Simulation summary

[MACE-MPA-0 (machine-learned potential)] Zn₂NaBaGe₂ in P6̄m2 (remark: doubtful: it relaxed to a cell whose proportions differ from the given one's by over 8%): bulk modulus = 36 GPa
[rev-vdW-DF2] PtHfS₂Se₂ in P3m1: volume = 21.8 Å³/atom
[r2SCAN] ScB₄N₅ in R3m: calculated band gap = 1.56 eV
[mBJ] Mg4SSeTe2 in P3m1: hole mass (harmonic mean over directions) = 0.658 m_e
[PBE] MnZn₆O₈ in Fm3̄m: hole mass (harmonic mean over directions) = 0.928 m_e, largest spin moment on one atom = 2.802 μB
[r2SCAN] MgAgAs-type SnAuLu: shear modulus (Hill average) = 48.43 GPa, Young's modulus (Hill average) = 124.3 GPa, elastic constant C11 = 148.1 GPa, elastic constant C12 = 69.07 GPa, elastic constant C44 = 55.51 GPa, Poisson's ratio (Hill average) = 0.283
[PBEsol] cubic TiBaO₃ in Pm3̄m: volume = 12.6 Å³/atom; vs experiment: volume 12.86 Å³/atom (diffraction)
[PBE] GeZrO₄ in P2₁/m, +2% uniaxial strain along [010]: mean electron mass = 1.06 m_e
[r2SCAN] Ni₄Lu₃YSb₄ in P4̄3m: volume = 20.4 Å³/atom
[PET-OMAD-S (machine-learned potential)] Sn₂In₂Au in I4/mmm: volume = 23.9 Å³/atom
[HSE06@PBE] NaLi7O4 in P-43m, +3% shear strain between [110] and [001]: calculated smallest direct gap = 6.029 eV
[PBEsol] SnCdSb₂ in R3m, -3% biaxial strain in the (0001) plane: density of states within about 0.2 eV of the Fermi level = 0.225 states/eV per atom, mean Fermi velocity = 5.447 10⁵ m/s, energy relative to the unstrained cell = 16.65 meV/atom, mean in-plane stress, positive in tension = -2.560 GPa
[revPBE+D3(BJ)] wurtzite AlN, +1.5% biaxial strain in the (0001) plane: energy relative to the unstrained cell = 6.389 meV/atom, mean in-plane stress, positive in tension = 6.532 GPa
[LDA] TiHfN₂ in P4/mmm: elastic constant C13 = 125.6 GPa, elastic constant C33 = 684.5 GPa, elastic constant C44 = 146.2 GPa, Poisson's ratio (Hill average) = 0.244, longitudinal speed of sound in a polycrystal = 7.381 km/s, transverse speed of sound in a polycrystal = 4.296 km/s
[PBEsol] AlTi in P6̄m2, -1.6% biaxial strain in the (11-20) plane (remark: without LO-TO splitting): top optical phonon = 357 cm-1
[PET-MAD-S 1.6 (machine-learned potential)] WSnO₅ in I4mm (remark: without LO-TO splitting): top optical phonon = 1033 cm-1